DFT (PBEsol) predicts that Fe7Ni in Pmmm ((100) biaxial strain, ε = -1%) has a magnetic moment of 2.1 μB per atom.
r2SCAN meta-GGA gives RbCeS2 in R-3m an atomic volume of 30 Å3/atom. Experiment gives RbCeS2 (R-3m) a volume of 29.77 Å³/atom (293 K, diffraction).
DFT-LDA gives HfMoN2 in P-6m2 ((10-10) biaxial strain, ε = -2.25%) a computed energy band gap of 0.0 eV.
SevenNet-l3i5+D3(BJ) (machine-learned potential) predicts that NbNO2F6 in C2/m (remark: doubtful: it relaxed to a cell whose proportions differ from the given one's by over 8%; without LO-TO splitting) has an ω_max(Γ) of 2454 1/cm.
HSE06 hybrid DFT predicts that PbMg5Se4Te2 in P3m1 has a computed energy band gap of 2.0 eV.
HSE06+D3 predicts that Hf2TiSe6 in C2/m (+0.5% uniaxial strain along [010]) has an a of 14.06 Å, a b lattice parameter of 3.694 Å, a lattice constant c of 8.941 Å, a density of 6.604 g cm⁻³, an average nearest-neighbour interatomic distance of 2.598 Å and a smallest first-neighbour distance of selenium of 2.554 Å.
optB86b-vdW predicts that CaRuSi3 in Cmmm has a DOS near EF (about ±0.2 eV) of 0.469 states/eV per atom.
OFR2 gives LaFeCN in P4/nmm (external pressure of 20 GPa) a DOS near EF (about ±0.2 eV) of 0.372 states/eV per atom.
HSE06 hybrid DFT predicts that Al5P2AsSb2 in R3m (ordered R3m structure with 21% unlike-atom pairs) has a density of 3.524 g cm⁻³, an average nearest-neighbour interatomic distance of 2.462 Å, an a of 4.089 Å and a lattice constant c of 100.6 Å.
r2SCAN meta-GGA gives Zr3Ti2VPd2 in C2 a ΔHf of -0.3 eV atom⁻¹.
DFT-LDA predicts that Au5NiP in P4/mmm has a DOS near EF (about ±0.2 eV) of 0.575 states/eV per atom.
DFT-LDA predicts that YFeGa in P4/nmm ((110) biaxial strain, ε = +2%) has a R(589 nm) of 43.53 %, a real part of the complex refractive index at 589 nm of 2.682, an imaginary part of the refractive index at 589 nm of 2.333, a real part of the complex refractive index at 193 nm of 1.918 and an imaginary part of the refractive index at 193 nm of 1.499.
HSE06+SOC predicts that NpS in Fm-3m (+2.4% biaxial strain in the (001) plane) has a magnetic moment of 1.7 μB per atom.
r2SCAN meta-GGA predicts that Rh7Sn3 in C2/m (external pressure of 3 GPa) has an a of 14.20 Å, a b lattice parameter of 4.029 Å, a lattice constant c of 5.550 Å, a density of 11.69 g cm⁻³, an average nearest-neighbour interatomic distance of 2.690 Å and a smallest first-neighbour distance of rhodium of 2.624 Å.
PET-OMAD-S+D3(BJ) (machine-learned potential) predicts that Cd6HgS7 in R3m (remark: without LO-TO splitting) has an ω_max(Γ) of 306 1/cm.
DFT (PBEsol) predicts that LiLa2RuO6 in C2/m (biaxially strained by -3.6% in the (001) plane, cell otherwise fixed) has a magnetic moment of 0.3 μB per atom.
TM gives Sc2OS2 in P4/nmm an atomic volume of 17 Å3/atom.
r2SCAN meta-GGA predicts that Sc3CoGa3Ge2 in P-62m (-1.5% [1-100] uniaxial strain) has an atomic volume of 17 Å3/atom.
v2-sregTM gives BaMg2Au2 in I4/mmm (-0.75% uniaxial strain along [001]) a DOS near EF (about ±0.2 eV) of 0.473 states/eV per atom.
SevenNet-0 (machine-learned potential) gives ordered InAs0.4Sb0.6 in Immm an atomic volume of 27 Å3/atom.
PBEsol+DMFT gives Ta3Cr3Ge2 in R32 a computed energy band gap of 0.0 eV.
r2SCAN meta-GGA predicts that InAl4PAs4 in R3m has a ΔHf of -0.6 eV atom⁻¹.
MACE-MPA-0 (machine-learned potential) predicts that FeCo2Ge in P4/mmm ((001) biaxial strain, ε = -1.6%) has a strain energy per atom of 1.640 meV per atom and a mean in-plane stress (negative in compression) of -1.228 GPa.
r2SCAN meta-GGA gives HfCoSi in Pnma ((010) biaxial strain, ε = +2%) (remark: doubtful) a strain energy per atom of 11.06 meV per atom.